Computed values

1. BaTb2ZnO5 (space group Pnma): r2SCAN meta-GGA ε(0) 19.4
2. AgAsSe₂ (space group R-3m): HSE06 hybrid DFT net magnetization 0.00 Bohr magnetons per atom
3. Li-Ti-Ir compound LiTiIr₂ (space group P4/mmm): r2SCAN meta-GGA ρ 13.65 g/cm³, ΔE vs. competing phases 15 meV/atom, atomisation energy per atom 5.83 eV/atom, DOS at EF 0.37 per eV per atom
4. lanthanum thorium beryllium silicide (LaThBeSi₃) (space group Imm2): anisotropic Eliashberg theory in PBEsol Tc obtained by solving the anisotropic Eliashberg equations 0.0 K
5. B₂CCo₂Gd (space group I4/mmm): r2SCAN meta-GGA volume 10.9 Å³ per atom
6. titanium dioxide(B) (space group C2/m): r2SCAN meta-GGA ρ 3.72 g/cm³, atomisation energy per atom 6.78 eV/atom [lab value: density 3.73 g/cm³ (TiO2(B), monoclinic); TiO2 (phase not stated): cohesive energy 6.62 eV per atom]
7. Na2ThF6 (space group P321): r2SCAN meta-GGA largest squared coupling factor of the longitudinal thickness mode 0.8 %, maximum longitudinal piezoelectric strain coefficient 5.1 pC/N, highest longitudinal piezoelectric stress constant 0.20 C m⁻², maximum effective transverse piezoelectric coefficient e31,f 0.36 C m⁻², largest g33 over all crystal orientations 84.3 mV m/N, maximum piezoelectric energy-harvesting FOM (e31,f)²/(ε_0ε_r) 2.2 GPa
8. HfAuAl (space group Pnma): a learned potential, Reuss's bound at 300 K, on a structure that the potential relaxed and DFT didn't Reuss-averaged bulk modulus BR at 300 K (ML potential) 142.6 GPa
9. K-Ba-Hg-Sn compound KBaHg₂Sn₂ (space group P-6m2): r2SCAN meta-GGA net magnetization 0.00 Bohr magnetons per atom
10. Sr-Pt-Bi compound SrPtBi (space group F-43m): the learned potential PET-MAD, at its own relaxed structure and not DFT's mean atomic volume of the MLFF-optimized structure 28.95 Å³ per atom, MLFF-predicted E_form after MLFF relaxation -0.739 eV/atom, machine-learned force field energy above the hull of competing phases at MLFF-optimised geometries 118 meV/atom
11. potassium fluoride (KF₃) (space group I4/mcm): r2SCAN+rVV10 orientation-averaged dn/dp 20.44 10⁻³ per GPa, highest AO figure of merit for longitudinal acoustic waves 39.64 10⁻¹⁵ s³/kg, maximum n⁷p²/(ρv) for Brillouin scattering 1221.4 10⁻⁹ m² s/kg
12. O₉Sb₂Si₃ (space group P6₃/m): HSE06 hybrid DFT computed bandgap energy 5.49 eV
13. sodium zirconium sulfide (NaZr₂S₃) (space group P-3m1): r2SCAN meta-GGA volume 19.3 Å³ per atom
14. iron rhodium oxide (FeRhO₃) (space group R-3): r2SCAN+U, averaged at 300 K ⟨mh*⟩ 5.50 mₑ
15. sodium gold bromide (NaAuBr₂) (space group Pmmn): an optimally tuned hybrid with spin-orbit coupling computed bandgap energy 5.24 eV
16. Al₃Ba₄BiKZn₂ (space group P3m1): r2SCAN meta-GGA formation energy from the elements -0.44 eV/atom
17. AsGeSe (space group Amm2): r2SCAN meta-GGA ε_inf 9.06
18. lithium samarium sulfide (LiSmS₂) (space group R-3m), carriers: both: full matrix elements in PBEsol, on HSE06's bands electron mobility calculated with full electron–phonon matrix elements 78 cm2/V·s, mobility of holes computed using the full matrix elements 20 cm2/V·s
19. Ca₂NPSr (space group Cc): r2SCAN meta-GGA ε(0) 23.8
20. sodium barium copper phosphide (Na₂BaCu₃P₃) (space group P-6m2): r2SCAN+rVV10 net magnetization 0.00 Bohr magnetons per atom
21. S₂SeZr₂ (space group C2/m): r2SCAN meta-GGA formation energy from the elements -1.77 eV/atom
22. Ca-Cd-Sn compound CaCdSn (space group P-62m), compare: structure: PBEsol against the same structure E − E_ref (PBEsol, ref: lower-energy structure in the trial report) 15 meV/atom
23. calcium palladium titanium oxide (Ca₂PdTiO₆) (space group C2/m): r2SCAN meta-GGA volume 11.1 Å³ per atom
24. indium oxyhydroxide (space group Pmn2₁): HSE06 hybrid DFT computed minimum direct band gap 3.53 eV [lab value: optical gap 3.7 eV (at an unstated temperature, by diffuse reflectance, on a powder)]
25. rhodium cadmium arsenide (Rh₆CdAs₄) (space group P-6m2): r2SCAN meta-GGA volume-normalized absorption cross-section of a small spherical particle in water, averaged over λ = 700–1350 nm 5.2 μm² per μm³, volume-normalized absorption cross-section of a small spherical particle in water, averaged over λ = 400–700 nm 12.2 μm² per μm³
26. yttrium rhodium germanide (YRhGe₂) (space group Immm): r2SCAN meta-GGA ρ 7.44 g/cm³, ΔE vs. competing phases -13 meV/atom, atomisation energy per atom 5.23 eV/atom, DOS at EF 0.25 per eV per atom
27. AsCa₂Te₄Tl (space group Cm): r2SCAN meta-GGA volume 32.5 Å³ per atom
28. O₇PVZr (space group P2₁3): r2SCAN meta-GGA formation energy from the elements -2.88 eV/atom
29. Ba₂O₆PoTi (space group Fm-3m): r2SCAN meta-GGA ρ 7.05 g/cm³, ΔE vs. competing phases 20 meV/atom, atomisation energy per atom 5.46 eV/atom
30. HgO₃Si (space group R-3): HSE06 hybrid DFT computed minimum direct band gap 1.88 eV, ρ 8.43 g/cm³, ΔE vs. competing phases 225 meV/atom
31. hafnium titanium sulfide (HfTi₂S₆) (space group C2/m): r2SCAN meta-GGA (remark: without LO-TO splitting) highest phonon wavenumber at q = 0 (without LO–TO splitting) 376 cm^-1
32. SnSO4 (space group C2/c): HSE06 hybrid DFT computed minimum direct band gap 4.85 eV